When Hf2GeSiO8 (I-4) (+1.5% biaxial strain in the (110) plane) is calculated with HSE06@PBE, the calculated smallest direct gap is 6.425 eV.

We ran DFT-PBEsol on Hf3 Mo1 N6 Nb2 (#164) and found that its density of states within about 0.4 eV of the Fermi level is 0.395 states/eV per atom.

When Lu1 O4 Ta1 (#141) is calculated with DFT-PBE (remark: doubtful: it includes the strain energy of another functional's geometry), the energy of formation is -3.05 eV/atom.

We ran DFT (LDA) on Hf1 Zr3 (#187) and found that its volume is 21.5 Å³/atom.

We ran r²SCAN+rVV10 on O8 Si3 Zr1 (#156) and found that its mean electron mass is 0.73 m_e.

We ran DFT-PBEsol on O8 V1 W1 Zr2 (#65) (biaxially strained by -1% in the (001) plane) and found that its net moment is 0.25 μB/atom.

We ran DFT-PBE on a two-dimensional structure of Mo2 S3 Se1 (uniaxial Δa/a$_0$ = +2.4%, with a the shortest lattice vector) (remark: doubtful) and found that its electron affinity is 4.11 eV.

When Ba1 Nb1 O3 (#221) (pressure: 20 GPa) is calculated with DFT-r2SCAN (remark: without LO-TO splitting), the top optical phonon is 656 cm-1.

We ran LDA (VWN) on eta-AuSn$_4$ (#68) and found that its calculated band gap is 0.00 eV.

When cubic perovskite SrZrO$_3$ is calculated with DFT-PBEsol, the density is 5.346 g/cm³, the mean distance to the nearest neighbour is 2.236 Å, the lattice constant a is 4.130 Å and the mean distance from the Zr site to its 6 nearest neighbours is 2.065 Å. As measured, it has a density of 5.48 g/cm³ (cubic perovskite, pycnometry) and a = 4.154 Å (cubic perovskite).

We ran PET-MAD-S 1.6 (machine-learned potential) on HfTi3 (Imm2) and found that its volume is 18.8 Å³/atom.

We ran HSE06@PBE on a sheet of Ga2TeSe (+1% uniaxial strain in its plane, at right angles to a shortest lattice vector) (remark: doubtful) and found that its ionization energy is 5.88 eV.

When Bi1 Sb1 Te1 (#156) (+1.5% [1-100] uniaxial strain) is calculated with DFT-PBEsol, the mean transverse strain is -0.579 %.

We ran DFT-PBEsol on WCu (P4/nmm) (+1.6% biaxial strain in the (100) plane) and found that its lattice constant c is 5.583 Å, its density is 14.61 g/cm³, its mean distance to the nearest neighbour is 2.575 Å, its shortest distance from W to its first shell of neighbours is 2.627 Å, its longest distance from W to its first shell of neighbours is 3.228 Å and its strain normal to the (100) plane is -1.793 %.

We ran optB88-vdW on N1 V1 (#186) (biaxially strained by +0.5% in the (0001) plane) and found that its volume is 10.8 Å³/atom. Measurements on unstrained N1 V1 (Fm-3m) find a volume of 8.79 Å³/atom (diffraction).

When Cd6 S1 Se2 Te3 (#12) is calculated with DFT (LDA), the energy of formation is -0.35 eV/atom.

We ran DFT-PBE on Hg1 S4 Zn3 (#156) (biaxially strained by +1.5% in the (0001) plane) (remark: without LO-TO splitting) and found that its top optical phonon is 316 cm-1.

We ran DFT-PBE on ScNbGe2 (Pmn21) (-0.75% biaxial strain in the (100) plane) and found that its longest distance from Sc to its first shell of neighbours is 3.044 Å and its strain normal to the (100) plane is 0.653 %.

When In1 S1 Sb1 Te2 (#160) (fixed BiSbSTe$_2$ cell) is calculated with PBE+D3(BJ), the mean distance to the nearest neighbour is 2.916 Å and the mean distance from the In site to its 6 nearest neighbours is 2.894 Å.

When Al2 As1 Ca1 Ga1 (#156) (-1% [0001] uniaxial strain) is calculated with PW91, the volume is 22.1 Å³/atom.

When Hg1 Pb1 Sc4 (#187) is calculated with SevenNet-0 (machine-learned potential), the energy of formation is -0.38 eV/atom.

We ran revPBE on a two-dimensional structure of Pb2 S1 Se1 (+2% equibiaxial in-plane strain) and found that its energy relative to the unstrained cell is 7.252 meV/atom and its mean in-plane stress, positive in tension is 1.167 N/m.

When InGa2AlO6 (Cm) is calculated with PBE0@PBE, the calculated smallest direct gap is 4.637 eV.

We ran DFT-PBE on wolframite-type FeWO$_4$ (ferromagnetic (001) sheets with alternating magnetization) and found that its volume is 11.3 Å³/atom. In the lab, FeWO4 (P2/c) shows a volume of 11.66 Å³/atom (diffraction).